Calculated properties

| crystal | space group | case | functional | shear modulus μ [GPa] | E [GPa] | lab value |
|---|---|---|---|---|---|---|
| RbReN2 | Cmce | - | r2SCAN | 16 | 43 | - |
| hexagonal InPdSc | P6̄2m | - | r2SCAN | 35 | 94 | - |
| cubic Cs₂MgFeC₆N₆ | Fm3̄m | NM calculation | r2SCAN+rVV10 | 18 | 49 | - |
| TlAgAsTe2 | P21/c | - | r2SCAN+rVV10 | 10 | 26 | - |
| tetragonal Ga₅CoCa | P4/mmm | - | r2SCAN | 54 | 132 | - |
| Sc6BeZnN2 | Fm-3m | - | r2SCAN | 91.7 | 217 | - |
| Ni2Ga3Bi | R-3m | - | r2SCAN | 21 | 54 | - |
| tetragonal CoHf₂ | I4/mcm | - | PBE | 30 | 84 | - |
| rhombohedral Y₄LaN₅ | R3̄m | - | r2SCAN | 111.7 | 272 | - |
| orthorhombic ReCeB₂ | Pnma | - | r2SCAN | 111.7 | 284 | - |
| hexagonal MnNbSi | P6̄2m | - | PBE | 110.2 | 276 | - |
| trigonal Sn₂Rh₂Sc | P3̄m1 | - | r2SCAN | 57 | 150 | - |
| monoclinic Ga₂NiCoSc₂ | P2₁/m | NM calculation | PBE | 37 | 101 | - |
| cubic Zn₂IrRu | Fm3̄m | - | r2SCAN | 54 | 149 | - |
| monoclinic TiCoLa₂O₆ | C2/m | - | r2SCAN+U | 64 | 171 | - |
| trigonal MgB₄N₄ | P3̄m1 | - | PBE | 267 | 608 | - |
| hexagonal TaB₂ | - | - | PBE | 195.8 | 484 | shear modulus = 228 GPa (powder), Young's modulus = 551 GPa (powder) |
| tetragonal CoZr₂ | I4/mcm | - | r2SCAN | 28 | 78 | - |
| GdCu2In | Fm-3m | - | PBE | 35 | 91 | - |
| Rb2LiCuO2 | I4/mmm | - | r2SCAN | 18 | 47 | - |
| thortveitite-type In₂Si₂O₇ | - | - | r2SCAN | 69 | 182 | - |
| trigonal MgLi₂O₂ | P3̄m1 | - | r2SCAN | 92.3 | 219 | - |
| EuTe | Pm-3m | - | r2SCAN | 14 | 38 | - |
| tetragonal BaB₅C | P4mm | - | PBE | 154 | 353 | - |